α-V2O5 in Pmmn / MS1 / volume 13.0 Å³/atom; vs observed: volume 12.80 Å³/atom (292 K, diffraction)